First-principles data

AsNb2O10Ta (Pm)
functional: GLLB-SC
electron band mass: 1.23 mₑ

GaN3Sc2 (P3m1)
functional: MACE-MPA-0 (machine-learned potential)
ΔH_f: -1.27 eV per atom

NaSe2V (R-3m)
functional: DFT (LDA)
remark: doubtful: it includes the strain energy of another functional's geometry
ΔH_f: -0.80 eV per atom

MgSe (P63mc)
functional: DFT-PBE
electron band mass: 0.19 mₑ

GeO4Sn (Pmmm)
functional: MACE-MPA-0 (machine-learned potential)
cell volume per atom: 11.2 Å3/atom

PbSnSeTe (P4/mmm), +1.5% biaxial strain in the (001) plane
functional: DFT-PBE
ε_zz (z normal to the (001) plane): -0.220 %

rock-salt CaS, under an applied pressure of 1.5 GPa
functional: PBE+D3(BJ)
cell volume per atom: 21.9 Å3/atom
experiment: CaS (Fm-3m) at ambient pressure: volume = 23.03 Å³/atom (diffraction)

Cu2S2Tl (I4/mmm)
functional: MACE-MPA-0 (machine-learned potential)
cell volume per atom: 20.0 Å3/atom
experiment: volume = 19.09 Å³/atom (diffraction)

GeSi3V4 (Pmmm)
functional: PET-OMAD-S (machine-learned potential)
cell volume per atom: 12.9 Å3/atom

Al2AsSb (P-4m2), under an applied pressure of 4 GPa
functional: DFT-PBE
theoretical minimum vertical band gap: 0.708 eV

AgAl (P-6m2), +1% biaxial strain in the (0001) plane
functional: TPSS
density of electronic states g(E) within roughly 0.2 eV on either side of the Fermi level: 0.247 states/eV per atom
average Fermi velocity: 10.00 10⁵ m/s
strain energy per atom: 1.910 meV atom⁻¹
mean biaxial stress (tension positive): 1.658 GPa

3R-S2W (R3m), -2.4% equibiaxial strain in (0001)
functional: vdW-DF-C09
theoretical bandgap: 0.93 eV
experiment: unstrained S2W (3R, R3m): optical gap = 2.07 eV

MgO6Sn5 (P4mm), +1.5% equibiaxial strain in (001)
functional: PET-OMAD-S+D3(BJ) (machine-learned potential)
strain energy per atom: 3.931 meV atom⁻¹
mean biaxial stress (tension positive): 2.497 GPa

Al2Cu (P-3m1), +2.4% biaxial strain in the (0001) plane
functional: DFT-PBEsol
density of electronic states g(E) within roughly 0.2 eV on either side of the Fermi level: 0.248 states/eV per atom

BiCuS2 (Pnma), uniaxially strained by -3% along [100]
functional: DFT-PBE
electron band mass: 0.47 mₑ

cubic GaSb, +3% equibiaxial strain in (001)
functional: SCAN
cell volume per atom: 29.6 Å3/atom

NbWS3Te (Pm), +1% biaxial strain in the (001) plane, other dimensions held
functional: PBE+D3(BJ)
strain energy per atom: 2.096 meV atom⁻¹
mean biaxial stress (tension positive): 2.075 GPa

CrN2Ta (Imm2)
functional: PET-OMat-S (machine-learned potential)
remark: without LO-TO splitting
highest Γ-point phonon frequency: 672 cm^-1

PtS4Sn (P2/m), -2.25% biaxial strain parallel to (001), zero out-of-plane strain
functional: GW (G₀W₀@PBE)
theoretical minimum vertical band gap: 1.659 eV

cubic HfO3Sr (Pm-3m), [110] axis strained by +1.6%, remaining dimensions unchanged
functional: mBJ
theoretical minimum vertical band gap: 5.543 eV
experiment: HfO3Sr (Pnma): band gap = 6.1 eV (film, spectroscopic ellipsometry)

N2NbTa (P3m1)
functional: DFT-PBEsol
ΔH_f: -0.92 eV per atom

Sn3Ge2SiN8 (C2/m)
functional: PET-OMat-S (machine-learned potential)
remark: without LO-TO splitting
highest Γ-point phonon frequency: 776 cm^-1

CdO4Sn2Zn (Pm)
functional: DFT-PBEsol
remark: doubtful: it includes the strain energy of another functional's geometry
ΔH_f: -1.17 eV per atom

SrAl2HfO6 (P4/mmm)
functional: DFT-PBE
theoretical bandgap: 2.22 eV